First-principles data

At the DFT-PBE level, an As-for-S substitution (site 1 of 4) in HfSnS4 (space group P3m1, trigonal) (1 out of 16) (remark: doubtful) shows a net spin moment of the cell of 0.222 μB and a largest spin moment on one atom of 0.091 μB.
At the PET-MAD-S 1.6 (machine-learned potential) level, the (100) surface of InGaAsSb (space group Pmm2) (10.9 Å film) shows a surface energy of 0.49 J/m2.
At the DFT-PBEsol level, the (100) surface of Ge3C (space group P-4m2) (5.4 Å film) shows a surface energy of 1.10 J/m2.
According to DFT-r2SCAN, Y2Sc4AlGaN8 (space group P1) has a hole mass (harmonic mean over directions) of 0.533 m_e and an energy of mixing from YSc2AlN4 and YSc2GaN4 in the Cm structure of 0.618 meV/atom.
According to PBE0@PBE, Bi2Sb2Se3Te3 (space group Cm, monoclinic) has a computed smallest direct gap of 0.744 eV.
At the DFT-PBE level, neutral Al on the B site in BAlAs2 (space group P-4m2, tetragonal) (32-atom supercell, referenced to the pure elements) shows a defect formation energy of -1.58 eV.
At the HSE06@PBE level, the (001) face of Na3HF2 (space group C2/m, monoclinic) (12.7 Å slab) shows an electron affinity of 0.73 eV.
At the DFT-PBEsol level, a N-for-C substitution (site 1 of 3) in tin carbide (space group P3m1, trigonal) (x_N = 16.7%) shows a lattice constant a of 3.543 Å, a lattice constant c of 9.055 Å, a mean distance from the doped site to its nearest neighbour of 1.511 Å and a change in volume per atom of 0.713 %.
At the DFT-r2SCAN level, the (110) face of rutile titanium dioxide (12.9 Å slab) shows an ionization energy of 7.77 eV. Measurements on it find an ionisation energy of 8 eV ((110) face).
According to LAK, a Pb-for-Ga substitution in GaAlAsSb (space group Pmm2, orthorhombic) (1 out of 8) (remark: doubtful: it includes the strain energy of another functional's geometry) has a substitution energy of 1.49 eV.
According to rSCAN, a two-dimensional crystal of InAlSTe2 (remark: doubtful) has a work function of 5.67 eV.
At the MACE-MPA-0 (machine-learned potential) level, HfZr2TiO8 (space group I-42m, tetragonal) shows a volume of 11.4 Å³/atom.